crystal & symmetry & experimental value & functional & remark & result \\
\hline
HfCr₃N₄ & #221 & - & MACE-MPA-0 (machine-learned potential) & not the ground state & Hill shear modulus 86.11 GPa; VRH Young's modulus 228.8 GPa; elastic stiffness constant C11 410.3 GPa; elastic stiffness constant C12 128.9 GPa; elastic stiffness constant C44 61.29 GPa \\
HfMoCN & #156 & - & PET-OMat-S (machine-learned potential) & - & Hill shear modulus 178.3 GPa; VRH Young's modulus 443.1 GPa; elastic stiffness constant C11 545.5 GPa; elastic stiffness constant C12 165.2 GPa; elastic stiffness constant C13 122.6 GPa; elastic stiffness constant C33 672.8 GPa \\
IrIn₆Si₂O₈ & #225 & - & SevenNet-0 (machine-learned potential) & - & Hill shear modulus 21.94 GPa; VRH Young's modulus 60.72 GPa; elastic stiffness constant C11 119.6 GPa; elastic stiffness constant C12 70.96 GPa; elastic stiffness constant C44 20.49 GPa; VRH Poisson's ratio 0.384 \\
WNbCrN₃ & #155 & - & SevenNet-l3i5 (machine-learned potential) & - & Hill shear modulus 86.89 GPa; VRH Young's modulus 234.8 GPa; elastic stiffness constant C11 403.3 GPa; elastic stiffness constant C12 222.5 GPa; elastic stiffness constant C13 142.6 GPa; elastic stiffness constant C33 545.7 GPa \\
Hg₃S₂Se & #9 & - & MACE-MPA-0 (machine-learned potential) & - & Hill shear modulus 13.84 GPa; VRH Young's modulus 37.65 GPa; maximum phonon frequency at Γ (simulation cell) 247.4 cm-1; relative energy E_rel (reference: Imm2 ordering) -0.201 meV/atom \\
SiC & P-6m2 & SiC (α, P63mc): shear modulus 178 GPa (ceramic, 298 K, sintered), Young's modulus 450 GPa (pressureless-sintered dense commercial ceramic) & r2SCAN meta-GGA & - & Hill shear modulus 171.9 GPa; VRH Young's modulus 402.9 GPa; elastic stiffness constant C11 501.2 GPa; elastic stiffness constant C12 89.13 GPa; elastic stiffness constant C13 27.81 GPa \\
PbCd₃Se₄ & #160 & - & SevenNet-0 (machine-learned potential) & - & Hill shear modulus 8.80 GPa; VRH Young's modulus 24.52 GPa; elastic stiffness constant C11 52.22 GPa; elastic stiffness constant C12 31.61 GPa; elastic stiffness constant C13 28.99 GPa; elastic stiffness constant C33 62.93 GPa \\
CrTiCN & P4/mmm & - & PET-OMat-S (machine-learned potential) & not the ground state & Hill shear modulus 129.8 GPa; VRH Young's modulus 322.1 GPa; elastic stiffness constant C11 367.4 GPa; elastic stiffness constant C12 175.7 GPa; elastic stiffness constant C13 77.63 GPa; elastic stiffness constant C33 468.1 GPa \\
TaNbP2 & P-6m2 & - & PET-OMAD-S (machine-learned potential) & - & Hill shear modulus 52.11 GPa; VRH Young's modulus 142.3 GPa; elastic stiffness constant C11 217.3 GPa; elastic stiffness constant C12 129.9 GPa; elastic stiffness constant C13 171.5 GPa; elastic stiffness constant C33 238.0 GPa \\
wurtzite aluminum phosphide & - & - & GFN1-xTB (tight binding) & - & Hill shear modulus 37.04 GPa; VRH Young's modulus 94.19 GPa; elastic stiffness constant C11 122.6 GPa; elastic stiffness constant C12 48.26 GPa; elastic stiffness constant C13 33.94 GPa; elastic stiffness constant C33 140.7 GPa \\
K3Mo2Cl9 & P63/mmc & - & MACE-MPA-0+D3(BJ) (machine-learned potential) & - & Hill shear modulus 8.04 GPa; VRH Young's modulus 20.64 GPa; elastic stiffness constant C11 29.62 GPa; elastic stiffness constant C12 12.61 GPa; elastic stiffness constant C13 6.91 GPa; elastic stiffness constant C33 31.34 GPa \\
rock-salt HfC & Fm-3m & shear modulus 179 GPa (ceramic, 298 K, self-bonded sintered compact), Young's modulus 400 GPa (293 K), C11 500 GPa, C12 114 GPa (B1 NaCl, 298 K), C44 180 GPa (B1 NaCl, 298 K) & PET-OMAD-S (machine-learned potential) & - & Hill shear modulus 160.0 GPa; VRH Young's modulus 388.8 GPa; elastic stiffness constant C11 513.5 GPa; elastic stiffness constant C12 84.03 GPa; elastic stiffness constant C44 131.2 GPa \\
Al3BiAs2O12 & C2 & - & SevenNet-l3i5 (machine-learned potential) & - & Hill shear modulus 16.63 GPa; VRH Young's modulus 41.32 GPa; VRH Poisson's ratio 0.242; vL (polycrystal) 3.567 km/s; speed of sound (shear waves, polycrystal) 2.080 km/s; ΘD (elastic) 277.5 K \\
CuCo₂Ni & #139 & - & SevenNet-l3i5 (machine-learned potential) & - & Hill shear modulus 83.55 GPa; VRH Young's modulus 224.6 GPa; elastic stiffness constant C11 286.0 GPa; elastic stiffness constant C12 214.9 GPa; elastic stiffness constant C13 208.4 GPa; elastic stiffness constant C33 333.1 GPa \\
Hf₂PtGa & #47 & - & MACE-MPA-0 (machine-learned potential) & - & Hill shear modulus 46.92 GPa; VRH Young's modulus 126.6 GPa; maximum phonon frequency at Γ (simulation cell) 207.1 cm-1; VRH Poisson's ratio 0.349; vL (polycrystal) 3.778 km/s; speed of sound (shear waves, polycrystal) 1.819 km/s \\
TaNb₃P₄ & #5 & - & PET-OMAD-S (machine-learned potential) & - & Hill shear modulus 97.26 GPa; VRH Young's modulus 247.9 GPa; VRH Poisson's ratio 0.274; vL (polycrystal) 6.333 km/s; speed of sound (shear waves, polycrystal) 3.533 km/s; ΘD (elastic) 469.2 K \\